First-principles data

CuLuBaS3 [Cmcm] by PBEsol => average volume per atom 21.5 A^3/atom
Cu12AgNiGe2 [Imm2], under biaxial strain of -2.4% in the (001) plane by PET-OMat-S (machine-learned potential) => average volume per atom 12.3 A^3/atom
GaLaN2 [P3_121], uniaxial [0001] strain of -3.6% by MACE-MPA-0 (machine-learned potential) => average volume per atom 15.2 A^3/atom
lithium aluminium oxide [P6_3/mmc] by WC => average volume per atom 10.0 A^3/atom; vs experiment: LiAlO2 (P41212): volume 10.52 Å³/atom (diffraction)